First-principles data

DFT (PBEsol) predicts that zirconium on the scandium site (Zr_Sc) in C15 ScNi2 (sublattice concentration 1/8) has a density of electronic states g(E) within roughly 0.4 eV on either side of the Fermi level of 0.788 states/eV per atom.
BEEF-vdW gives Sb2Te3 (antimony telluride) (C2/m) a K_0 of 21 GPa. In the lab, Sb2Te3 (R-3m) shows a bulk modulus of 40 GPa (equation of state with B' = 4.0).
DFT (PBEsol) predicts that CdHg3ZnTe5 (Imm2) has a polycrystalline shear modulus in the Voigt-Reuss-Hill approximation of 15.30 GPa, an E_Hill of 41.05 GPa, a Poisson's ratio (Hill) of 0.342, a longitudinal acoustic velocity (polycrystalline average) of 2.988 km s⁻¹, a speed of sound (shear waves, polycrystal) of 1.466 km s⁻¹ and a Debye temperature from elastic constants of 152.7 K.
PBEsol+DMFT gives Co3Sn4 (R-3m) a max. long-lived d moment (PM state) of 0.338 μ_B and an instantaneous d-shell moment (maximum over sites) of 1.428 μ_B.
HSE06 hybrid DFT predicts that the CoAs2O6 (11-20) surface (P-31m) (7.2 Å thick) (remark: not the ground state) has a mean NN distance of 1.784 Å, a vertical distance between the film's topmost and bottommost nuclei of 6.747 Å and a minimum atomic pair distance r_min of 1.683 Å.
HISS predicts that Ba2PtAuAl4 (Amm2) has a calculated E_gap of 0.00 eV.
SOGGA gives Pb substituting for Al (8-fold site) in HfNi4Al3 (R-3m) (1 in 12) a substitution energy of 2.44 eV.
MS0 predicts that the RbNbCl6 (11-20) surface (R-3) (9.4 Å thick) has a valence band maximum below the vacuum level of 7.84 eV.
PET-OMat-S (machine-learned potential) gives V5RhPt4 (P4/mmm) a formation energy per atom of -0.52 eV/atom.
MACE-MPA-0 (machine-learned potential) predicts that Ti3Co2IrRh3Al3 (Imm2) (remark: doubtful: it relaxed to a cell whose proportions differ from the given one's by over 8%) has a K_0 of 207 GPa.
HSE06 hybrid DFT gives Mn substituting for Y in Y3ScO6 (R-3) (8.33% Mn) a cell parameter a of 9.339 Å, a unit cell dimension c of 10.88 Å, an average distance from the dopant site to its 6 nearest neighbors of 2.189 Å and an atomic volume change ΔΩ/Ω_0 of -1.909 %.
GW (G0W0@r²SCAN) gives aluminum on the germanium site (Al_Ge) in Ba2GeP2 (P21/c) (sublattice concentration 1/8) (remark: doubtful) a calculated largest energy gap near the Fermi level of 0.612 eV and a calculated gap between the highest occupied and lowest unoccupied levels of 0.612 eV.
HSE06 hybrid DFT predicts that the ZrGa2Al3 (001) surface (C2/c) (7.8 Å thick) has a calculated E_gap of 0.00 eV.
HSE12s predicts that the (010) surface of Ba2Ir2BGe2 (C2/m) (10.7 Å film) has a calculated E_gap of 0.00 eV.
r2SCAN meta-GGA predicts that the (100) surface of FeCoPt (Imm2) (5.3 Å film) has a net magnetization of 1.82 μB/atom.
DFT (PBEsol) gives chromium on the niobium site (Cr_Nb) in VTa2NbC4 (R-3m) (sublattice concentration 1/4) a density of electronic states g(E) within roughly 0.4 eV on either side of the Fermi level of 0.387 states/eV per atom, a spin polarisation in the vicinity of the Fermi level of -2.86 % and a largest local magnetic moment (spin contribution) of 1.378 μ_B.
HISS predicts that AuAg2In (I-4m2) has a density of electronic states g(E) within roughly 0.2 eV on either side of the Fermi level of 0.230 states/eV per atom and a mean Fermi velocity ⟨v_F⟩ of 15.94 10⁵ m/s.
HSE06 hybrid DFT gives sulfur on the selenium site (S_Se) (2-fold site) in Ga5P3Se3 (Pm) (sublattice concentration 1/9) a substitution energy of -0.15 eV.
MACE-MPA-0+D3(BJ) (machine-learned potential) gives K2NaCrH6 (Fm-3m) a polycrystalline shear modulus in the Voigt-Reuss-Hill approximation of 21.59 GPa, an E_Hill of 50.46 GPa, an elastic constant C11 of 50.58 GPa, an elastic constant C12 of 12.79 GPa, an elastic constant C44 of 23.60 GPa and a Poisson's ratio (Hill) of 0.169.
HSE06 hybrid DFT predicts that GaSi2P (I-42d) has a calculated E_gap of 1.26 eV.
HSE06 hybrid DFT gives the Hf2Te (100) surface (C2/m) (15.1 Å thick) a density of electronic states g(E) within roughly 0.2 eV on either side of the Fermi level of 0.432 states/eV per atom.
HSE06 hybrid DFT gives silicon on the gold site (Si_Au) in β-Ti3Au (Pm-3n) (sublattice concentration 1/8) a density of electronic states g(E) within roughly 0.4 eV on either side of the Fermi level of 0.589 states/eV per atom.
HSE06 hybrid DFT gives the Ca2MgCu4 (101) surface (I4/mcm) (6.0 Å thick) (remark: doubtful) a density of electronic states g(E) within roughly 0.2 eV on either side of the Fermi level of 0.323 states/eV per atom.
PBEsol+D3 gives a neutral vacant nitrogen site (Va_N) (next to 4 Ga) in Ga5AlN6 (C222) (supercell size: 24 atoms, reference: pure elements) (remark: doubtful: it includes the strain energy of another functional's geometry) a formation enthalpy of 4.09 eV.
optB88-vdW predicts that the Cs2PdH2 (001) surface (Pnnm) (8.1 Å thick) (remark: doubtful: it includes the strain energy of another functional's geometry) has a surface formation energy of 0.30 J/m^2.
HSE06 hybrid DFT predicts that zinc on the silicon site (Zn_Si) in YRuPdSi2 (I-4m2) (sublattice concentration 1/10) has a density of electronic states g(E) within roughly 0.4 eV on either side of the Fermi level of 0.299 states/eV per atom.
SevenNet-0+D3(BJ) (machine-learned potential) predicts that a neutral vacant sulfur site (Va_S) in Li3TaSSe3 (R3m) (supercell size: 32 atoms, reference: pure elements) has a formation enthalpy of 3.63 eV.
DFT-LDA gives the MgZn3O4 (110) surface (Cmcm) (11.0 Å thick) a valence band maximum below the vacuum level of 5.72 eV.
r²SCAN+rVV10 gives sodium on the lithium site (Na_Li) (site 2 of 2) in wurtz-kesterite Li2CoSnS4 (sublattice concentration 1/8) a substitution energy of 0.44 eV.
SevenNet-0 (machine-learned potential) gives NiRhAgCu3 (I4/mmm) a speed of sound (shear waves, polycrystal) of 2.017 km s⁻¹ and a Debye temperature from elastic constants of 287.0 K.
r2SCAN meta-GGA gives BaGe3 (I4/mmm) a formation energy per atom of -0.33 eV/atom.
DFT (PBEsol) gives a neutral vacant tin site (Va_Sn) in Pd9Sn2Bi (P4/mmm) (periodic cell with 24 atoms) a density of electronic states g(E) within roughly 0.4 eV on either side of the Fermi level of 0.608 states/eV per atom.